{"formula": "SiO2", "sg": "P-1", "case": "Mg substituting for Si (site 2 of 2), 1 in 12", "xc": "DFT (PBEsol)", "calculated max. energy gap near E_F [eV]": 4.845, "calculated highest occupied to lowest unoccupied eigenvalue gap [eV]": 0.130, "observed": "undoped SiO2 (amorphous, fused silica): band gap 8.9 eV"}
{"formula": "GaAl₃Sb₄", "sg": "No. 9", "case": "Mg-on-Al substitution (site 1 of 3), 1 out of 12", "xc": "HSE06 hybrid DFT", "calculated max. energy gap near E_F [eV]": 1.427, "calculated highest occupied to lowest unoccupied eigenvalue gap [eV]": 0.000}
{"formula": "ScIn₆GaN₈", "sg": "No. 6", "case": "neutral Ga antisite on the In site (site 5 of 6), 32-atom host supercell", "xc": "DFT-LDA", "calculated max. energy gap near E_F [eV]": 0.339, "calculated highest occupied to lowest unoccupied eigenvalue gap [eV]": 0.339}
{"formula": "Sc3In2GaN6", "sg": "Amm2", "xc": "r2SCAN meta-GGA", "calculated max. energy gap near E_F [eV]": 1.296, "calculated highest occupied to lowest unoccupied eigenvalue gap [eV]": 1.296}
{"formula": "Rb₂CdNiF₆", "sg": "No. 225", "case": "Fe-on-Ni substitution, 1 out of 4", "xc": "DFT (PBEsol)", "remark": "not the ground state; doubtful: the run may have ended in a false, metastable or unconverged electronic or spin state", "calculated max. energy gap near E_F [eV]": 1.046, "calculated highest occupied to lowest unoccupied eigenvalue gap [eV]": 0.000}
{"formula": "CoI₃", "sg": "No. 12", "case": "neutral Co vacancy, 32-atom host supercell", "xc": "DD-r2SCANH", "calculated max. energy gap near E_F [eV]": 0.840, "max. atomic spin moment m_s [μ_B]": 0.160}
{"formula": "CSiO₄", "sg": "No. 4", "xc": "SCAN", "calculated max. energy gap near E_F [eV]": 7.053, "calculated highest occupied to lowest unoccupied eigenvalue gap [eV]": 7.053}
{"formula": "alpha-strontium metasilicate", "sg": "No. 15", "xc": "DD-RSH-CAM", "calculated max. energy gap near E_F [eV]": 8.988, "calculated highest occupied to lowest unoccupied eigenvalue gap [eV]": 8.988}
{"formula": "Na₂PbMnCl₆", "sg": "No. 146", "case": "Se-on-Cl substitution (site 1 of 2), 1 out of 24", "xc": "r2SCAN+rVV10", "calculated max. energy gap near E_F [eV]": 1.839, "calculated highest occupied to lowest unoccupied eigenvalue gap [eV]": 0.317}
{"formula": "SnSi6C7", "sg": "R3", "case": "N substituting for C (next to 3 Si), 4.76% N", "xc": "HSE06 hybrid DFT", "calculated max. energy gap near E_F [eV]": 2.273, "calculated highest occupied to lowest unoccupied eigenvalue gap [eV]": 0.000}
{"formula": "Cd₅S₂Se₂Te", "sg": "No. 8", "case": "Sb-on-Te substitution, 1 out of 4", "xc": "HSE06 hybrid DFT", "remark": "doubtful", "calculated max. energy gap near E_F [eV]": 0.562}
{"formula": "Sr₂TeI₂", "sg": "No. 164", "case": "Sb-on-Te substitution, 1 out of 7", "xc": "r2SCAN meta-GGA", "calculated max. energy gap near E_F [eV]": 2.394, "calculated highest occupied to lowest unoccupied eigenvalue gap [eV]": 0.000}
{"formula": "Cd₂SeTe", "sg": "No. 26", "case": "S-on-Se substitution, 1 out of 8", "xc": "evGW0@PBEsol", "calculated max. energy gap near E_F [eV]": 1.070, "calculated highest occupied to lowest unoccupied eigenvalue gap [eV]": 1.070}
{"formula": "Ga₇P₃As₄", "sg": "No. 44", "case": "neutral P antisite on the As site (site 1 of 4), 28-atom host supercell", "xc": "r2SCAN meta-GGA", "calculated max. energy gap near E_F [eV]": 1.488, "calculated highest occupied to lowest unoccupied eigenvalue gap [eV]": 1.488}
{"formula": "tin disulfide", "sg": "No. 166", "case": "Ta-on-Sn substitution (site 2 of 2), 1 out of 12", "xc": "HSE06+D3(BJ)", "remark": "doubtful: a missing or small moment may come from starting with too little spin, or none", "calculated max. energy gap near E_F [eV]": 0.910, "calculated highest occupied to lowest unoccupied eigenvalue gap [eV]": 0.000, "net μ_spin per cell [μ_B]": 0.000, "max. atomic spin moment m_s [μ_B]": 0.000, "observed": "undoped SnS2 (2H, P-3m1): band gap 2.2 eV (indirect)"}
{"formula": "Cu₂InAlS₂Se₂", "sg": "No. 1", "case": "Ti-on-In substitution, 1 out of 4", "xc": "DD-RSH-CAM", "calculated max. energy gap near E_F [eV]": 2.204, "calculated highest occupied to lowest unoccupied eigenvalue gap [eV]": 2.204, "net μ_spin per cell [μ_B]": 1, "max. atomic spin moment m_s [μ_B]": 0.928}
{"formula": "orthorhombic barium orthosilicate", "case": "Lu-on-Ba substitution (7-fold site), 1 out of 8", "xc": "DFT-LDA", "calculated max. energy gap near E_F [eV]": 4.227, "calculated highest occupied to lowest unoccupied eigenvalue gap [eV]": 0.000}
{"formula": "Sn₂PtS₅Se", "case": "neutral Sn vacancy (next to 5 S and 1 Se) in a sheet, 27-atom host supercell", "xc": "EV93", "calculated max. energy gap near E_F [eV]": 0.762, "calculated highest occupied to lowest unoccupied eigenvalue gap [eV]": 0.762}
{"formula": "InGaTe₂", "case": "neutral In antisite on the Ga site in a sheet, 36-atom host supercell", "xc": "DFT-LDA", "calculated max. energy gap near E_F [eV]": 1.244, "calculated highest occupied to lowest unoccupied eigenvalue gap [eV]": 1.244}
{"formula": "NiC2O4", "sg": "P21/c", "case": "Pt substituting for Ni, 1 in 4", "xc": "HSE06 hybrid DFT", "remark": "not the ground state", "calculated max. energy gap near E_F [eV]": 2.702, "calculated highest occupied to lowest unoccupied eigenvalue gap [eV]": 2.702, "net μ_spin per cell [μ_B]": 6, "max. atomic spin moment m_s [μ_B]": 1.756}
{"formula": "periclase (magnesium oxide)", "case": "Sn-on-Mg substitution, 1 out of 16", "xc": "HSE06 hybrid DFT", "calculated max. energy gap near E_F [eV]": 3.358, "calculated highest occupied to lowest unoccupied eigenvalue gap [eV]": 3.358, "observed": "undoped MgO (rock salt, Fm-3m): band gap 7.7 eV"}
{"formula": "Sr2CuP2O8", "sg": "C2/m", "xc": "HSEsol", "remark": "not the ground state; doubtful", "calculated max. energy gap near E_F [eV]": 3.521}
{"formula": "lithium hexafluorohafnate", "sg": "No. 162", "case": "neutral interstitial H atom, 27-atom host supercell", "xc": "DD-PBE0", "remark": "doubtful: the cell's symmetry or starting geometry may have kept it from a lower structure", "calculated max. energy gap near E_F [eV]": 8.128, "calculated highest occupied to lowest unoccupied eigenvalue gap [eV]": 3.871, "max. atomic spin moment m_s [μ_B]": 0.297}
{"formula": "YInSe₃", "sg": "No. 156", "case": "Te-on-Se substitution (next to 1 In), 1 out of 27", "xc": "r2SCAN+D3(BJ)", "calculated max. energy gap near E_F [eV]": 0.930, "calculated highest occupied to lowest unoccupied eigenvalue gap [eV]": 0.930}
{"formula": "Sn₃Ge₅Se₅Te₃", "sg": "No. 6", "xc": "HSEsol", "calculated max. energy gap near E_F [eV]": 0.930, "calculated highest occupied to lowest unoccupied eigenvalue gap [eV]": 0.930}
{"formula": "Mg2GaAl3O8", "sg": "R3m", "case": "N substituting for O (next to 3 Al and 1 Mg), 1 in 32", "xc": "HISS", "remark": "doubtful", "calculated max. energy gap near E_F [eV]": 3.534}
{"formula": "ScAlN₂", "sg": "No. 6", "case": "Si-on-Al substitution (site 3 of 4), 1 out of 8", "xc": "MGGAC", "calculated max. energy gap near E_F [eV]": 2.947, "calculated highest occupied to lowest unoccupied eigenvalue gap [eV]": 0.000}
{"formula": "Cd₂STe", "sg": "No. 122", "case": "neutral Te antisite on the S site, 40-atom host supercell", "xc": "TPSSh", "calculated max. energy gap near E_F [eV]": 1.551, "calculated highest occupied to lowest unoccupied eigenvalue gap [eV]": 1.551}
{"formula": "AgAlTe2", "sg": "I-42d", "case": "Sc substituting for Ag, 1 in 10", "xc": "HSE06 hybrid DFT", "remark": "doubtful: a hybrid seldom loses a moment, so this one has probably kept a false state from its start", "calculated max. energy gap near E_F [eV]": 1.058, "net μ_spin per cell [μ_B]": 0.000, "max. atomic spin moment m_s [μ_B]": 0.697, "observed": "undoped AgAlTe2 (I-42d): band gap 2.27 eV (300 K, room-temperature measurement quoted from Tell et al.)"}
{"formula": "PbHgZn₂Te₄", "sg": "No. 25", "case": "neutral Te vacancy (next to 2 Hg and 2 Zn), 32-atom host supercell", "xc": "DFT (PBEsol)", "calculated max. energy gap near E_F [eV]": 0.282, "calculated highest occupied to lowest unoccupied eigenvalue gap [eV]": 0.282}
{"formula": "RbAlS2", "sg": "C2", "case": "Zn substituting for Al (site 1 of 2), 12.5% Zn", "xc": "revPBE0", "calculated max. energy gap near E_F [eV]": 4.102, "net μ_spin per cell [μ_B]": 1, "max. atomic spin moment m_s [μ_B]": 0.164}
{"formula": "RuAgF₆", "sg": "No. 163", "case": "O-on-F substitution, 2.78% O substitution", "xc": "HSE06 hybrid DFT", "remark": "doubtful", "calculated max. energy gap near E_F [eV]": 1.875}